DFT results

Ba2TiSnO6 (space group P4/mmm); SCAN; calculated electronic band gap 2.19 eV
AlInGa4As6 (space group #8), (0 1 0) surface, 18.2 Å thin film; HSE06@PBE; calculated electronic band gap 1.40 eV
VGe2As (space group #160), two-dimensional structure, 1L; rev-vdW-DF2; calculated electronic band gap 0.00 eV
lithium nitride hydride (space group #88), (0 0 1) surface, 4.9 Å thin film; rSCAN; calculated electronic band gap 1.31 eV
HfSSe (space group #11), two-dimensional structure, 1L; HSE06@PBE; calculated electronic band gap 1.71 eV
wurtzite cadmium telluride (space group #186); r2SCAN+D4; calculated electronic band gap 1.29 eV [observed: CdTe (P63mc): band gap = 1.47 eV (film, UV-Vis absorption)]
MoReS4 (space group Cm); MS2; calculated electronic band gap 0.00 eV
SrCd2Sb2, (11-20) slab, roughly 9 Å in thickness, outermost Sb sites occupied by As; PBEsol; calculated electronic band gap 0.45 eV
FeSi-type RuSi (space group P213); PBEsol; calculated electronic band gap 0.23 eV [observed: band gap = 0.26 eV (electrical transport)]
CdMgTe2 (space group P3m1), (11-20) surface, 9.3 Å film; HSE06@PBE; calculated electronic band gap 2.67 eV
Cs2LiVO4 (space group #36); PBE0; calculated electronic band gap 6.33 eV [observed: band gap = 3.7 eV (orthorhombic Cmc21, powder, UV-vis-NIR diffuse reflectance)]
TaGa3, (100) slab, roughly 10 Å in thickness, outermost Ga sites occupied by Cd; optB86b-vdW; calculated electronic band gap 0.00 eV
Zn2SSe (space group #156), (11-20) surface, 3.9 Å thin film; HSE06; calculated electronic band gap 3.97 eV
Cs3P2Br7Cl2 (space group #8); HSE06@PBE; calculated electronic band gap 2.50 eV
Ru2Pt (space group Immm), (010) surface, 9.6 Å film; BLYP; calculated electronic band gap 0.00 eV
wurtzite AlAs (space group P63mc), (11-20) surface, 10.0 Å film; PBEsol; calculated electronic band gap 1.49 eV [observed: bulk AlAs (F-43m): band gap = 2.16 eV (approximate)]
Mg6As2BiSb (space group #42); B3LYP; calculated electronic band gap 1.13 eV
InScAlN3 (space group #8); PBE; calculated electronic band gap 1.69 eV
K4Ag2SbAs (space group #38); PBE; calculated electronic band gap 1.13 eV
RbO3Br (space group #160), (11-20) surface, 6.1 Å thin film; r2SCAN; calculated electronic band gap 4.98 eV
lithium fluoride (space group #225), (0 0 1) surface, 4.0 Å thin film; HSE06@PBE; calculated electronic band gap 8.70 eV [observed: bulk LiF (Fm-3m): band gap = 13.6 eV (direct)]
3C-silicon carbide (space group #216); PW91; calculated electronic band gap 1.41 eV [observed: band gap = 2.2 eV (3C, bulk)]
t-zirconium oxide; HSE06@PBE; calculated electronic band gap 6.05 eV [observed: band gap = 5.8 eV (tetragonal)]
Janus SnSSe (space group #156), two-dimensional structure, 1L; revTPSS; calculated electronic band gap 1.01 eV [observed: SnSSe (alloy, P-3m1): band gap = 1.59 eV (nanostructure, diffuse reflectance)]